compound & symmetry & case & experimental value & method & volume [A^3/atom] \\
\hline
CeC3O6H3 & R3m & +1% biaxial strain in the (0001) plane & unstrained CeC3O6H3 (R3m): volume 10.49 Å³/atom (296 K, diffraction) & PBEsol & 10.3 \\